DFT results

[PET-OMat-S (machine-learned potential)] Ga in Cmce: average volume per atom = 20.3 Å3/atom; vs measured: volume = 19.47 Å³/atom (diffraction)
[MACE-MPA-0 (machine-learned potential)] TcO2 in Fm-3m: average volume per atom = 10.1 Å3/atom
[PBEsol+D3(BJ)] orthorhombic AsCu3S4, +0.8% biaxial strain in the (001) plane: average volume per atom = 17.6 Å3/atom; vs measured: unstrained AsCu3S4 (Pmn21): volume = 18.27 Å³/atom (diffraction)
[PBE] GeSiTi in F222: average volume per atom = 15.2 Å3/atom
[GFN1-xTB (tight binding)] N4NbTi2V in Pmmm, -3% biaxial strain in the (001) plane: average volume per atom = 8.0 Å3/atom
[PBEsol] N2Pb2Zn in I4/mmm: average volume per atom = 17.9 Å3/atom
[revPBE] Ca2CdGe in Fmmm, -1% uniaxial strain along [001]: average volume per atom = 26.6 Å3/atom
[PET-OMat-S (machine-learned potential)] CoO5SrY2 in Immm, +1.2% biaxial strain in the (001) plane: average volume per atom = 13.8 Å3/atom
[PBE+D3(BJ)] Br2CdHgI2 in P-4m2, +0.5% uniaxial strain along [110]: average volume per atom = 36.7 Å3/atom
[PBE] HgSeTeZn in R3m, -3% biaxial strain in the (10-10) plane: average volume per atom = 29.4 Å3/atom
[PBEsol] AlGa2P4Y in Pm: average volume per atom = 22.6 Å3/atom
[r²SCAN] β-BiNbO4: average volume per atom = 13.7 Å3/atom; vs measured: volume = 13.55 Å³/atom (diffraction)
[PBEsol] body-centered cubic Ru: average volume per atom = 13.7 Å3/atom; vs measured: Ru (P63/mmc): volume = 13.55 Å³/atom (diffraction)
[PBEsol] Al2Ga in P-3m1: average volume per atom = 16.5 Å3/atom
[rev-vdW-DF2] litharge (OPb): average volume per atom = 22.2 Å3/atom; vs measured: volume = 19.64 Å³/atom (diffraction)
[MACE-MPA-0 (machine-learned potential)] FeNdNi4 in P-6m2: average volume per atom = 14.5 Å3/atom